Within hybrid DFT (HSE06), Al2Si2O7 in P-31m, trigonal is found to have a cell volume per atom of 11.1 Å3/atom.
defect chalcopyrite CdAl2Te4 was studied in r2SCAN+rVV10, where its cell volume per atom equals 32.3 Å3/atom.
Within DFT (PBE), Lu3RuH8 in Pm-3m is found to have a cell volume per atom of 9.5 Å3/atom.
the lead thorium oxide Pb2ThO4 in P4/mmm, tetragonal was studied in hybrid DFT (HSE06), where its magnetic moment per atom equals 0.00 μB/atom.
Within r2SCAN+rVV10, the potassium chromium chloride K2CrCl6 in I4/mmm, tetragonal (remark: the magnetic order is undecided) is found to have a largest atom-resolved magnetic moment of 2.00 Bohr magnetons, a magnetic polarization J of 0.00 T, a magnitude of the spin polarization at the Fermi level of 0.0 % and an energy change from FM to the most stable non-FM ordering of -3 meV per magnetic atom.
Within r2SCAN+rVV10, the lutetium platinum telluride Lu4PtTe4 in P-43m, cubic is found to have an α_sol (flat surface) of 55 %.
lithium digermanate in Ccc2, orthorhombic was studied in r2SCAN, of the electrons alone, at long wavelengths, where its optical refractive index equals 1.655 and its birefringence Δn equals 0.027.
Within r2SCAN+rVV10, In2ZrBr6 in P4/mnc is found to have a calculated Kane energy E_P of the lowest direct interband transition of 0.19 eV.
Within r2SCAN, averaged at 300 K, Tl2ZrSnS4 in C2/c is found to have a mean hole effective mass m_h* of 0.85 mₑ.
Within DFT (r2SCAN), the strontium niobium oxide SrNb3O6 in P-62m, hexagonal is found to have a magnetic moment per atom of 0.00 μB/atom.
the Li-Cd-Al compound Li2CdAl in F-43m, cubic was studied in DFT (PBEsol), where its 300 K nanowire resistivity for a square cross section 8 nm on a side equals 19.6 μΩ cm.
Within r2SCAN+rVV10, the yttrium magnesium indium telluride YMg2InTe4 in R3m, rhombohedral is found to have an E_form of -1.04 eV per atom.
Within DFT (r2SCAN), the Mg-Ni-In compound MgNiIn2 in Cmcm, orthorhombic is found to have an α_sol (flat surface) of 35 %, a −ε_1/ε_2 at 633 nm of 0.00, a reflectivity at 633 nm of 54 %, a T_vis (daylight, 10 nm thick film) of 16 %, a 633 nm reflectivity contrast between light polarizations of 12 points and an imaginary part of the interband dielectric function averaged over 800–2500 nm of 32.3.
La3Lu in Pm-3m was studied in PBEsol, Reuss's bound at 300 K, where its PBEsol Reuss bulk modulus K_R at 300 K equals 32.1 GPa.
Cs2Pb2O3 in R-3m was studied in DFT (r2SCAN), where its m_e* equals 0.47 mₑ.
the lithium barium titanium oxide Li2BaTiO4 in I-42m, tetragonal was studied in DFT (r2SCAN), where its calculated density equals 4.11 g cm⁻³, its signed distance to the hull of all other phases (positive above) equals 29 meV atom⁻¹ and its E_coh equals 5.52 eV per atom.
the Li-Mg-Ru-Ga compound LiMgRuGa in F-43m, cubic was studied in phonons alone in PBEsol, at 300 K, where its electronic mean free path ℓ at T = 300 K equals 11.4 nm.
Within hybrid DFT (HSE06), BiOF in Pnma is found to have a calculated min. direct gap of 4.63 eV. Measurements on BiOF (P4/nmm) find a band gap of 3.4 eV.
Within hybrid DFT (HSE06), GaAl(BO3)2 in R-3, rhombohedral is found to have a calculated band gap of 7.06 eV.
the cesium scandium iodide Cs3ScI6 in Fm-3m, cubic was studied in r2SCAN+rVV10, where its highest Γ-point phonon frequency without LO–TO splitting equals 216 cm^-1.
Within r2SCAN+rVV10, the sodium tin phosphide Na2SnP2 in Cmc21, orthorhombic is found to have an E_form of -0.36 eV per atom.
Within hybrid DFT (HSE06), AcHO in R-3m, rhombohedral is found to have a calculated band gap of 4.42 eV.
cubic barium chloride was studied in hybrid DFT (HSE06), where its calculated band gap equals 6.84 eV.
the calcium magnesium osmium silicide CaMgOs2Si2 in P4mm, tetragonal was studied in DFT (r2SCAN), where its magnetic moment per atom equals 0.00 μB/atom.
Within DFT (r2SCAN), the molybdenum phosphide Mo8P5 in Pm, monoclinic is found to have a calculated density of 8.24 g cm⁻³, a signed distance to the hull of all other phases (positive above) of 31 meV atom⁻¹, an E_coh of 5.28 eV per atom and an electronic density of states at the Fermi level N(E_F) of 0.54 per eV per atom.
Within DFT (r2SCAN), the Yb-Tl compound Yb2Tl in P63/mmc, hexagonal is found to have an E_form of -0.41 eV per atom.
infinite-layer SrFeO2 was studied in DFT (r2SCAN), where its calculated density equals 5.31 g cm⁻³ and its E_coh equals 5.28 eV per atom.
Within r2SCAN+rVV10, the lithium gold nitride Li10AuN3 in P-6m2, hexagonal is found to have an electron DOS mass of 0.30 mₑ, a smallest principal value of the conduction-band effective mass tensor of 0.09 mₑ, a maximum directional electron effective mass of 0.62 mₑ, a CB to CB+1 separation ΔE at the CBM k-point of 1.26 eV, a hole density-of-states effective mass of 3.95 mₑ and a minimum eigenvalue of the hole effective-mass tensor of 1.26 mₑ.
Within r2SCAN+rVV10, K3Sb2 in C2/m is found to have a cell volume per atom of 41.6 Å3/atom.
silver selenide in R-3m, rhombohedral was studied in r2SCAN+rVV10, where its cell volume per atom equals 24.6 Å3/atom. Experimentally, Ag2Se (P212121) has a volume of 19.86 Å³/atom (290 K, diffraction).
Within DFT (r2SCAN), the niobium beryllium boride Nb2BeB2 in Cmcm, orthorhombic is found to have an E_form of -0.71 eV per atom.
β-Al2TiO5 in Cmcm was studied in DFT (r2SCAN), where its calculated Kane energy E_P of the lowest direct interband transition equals 0.10 eV.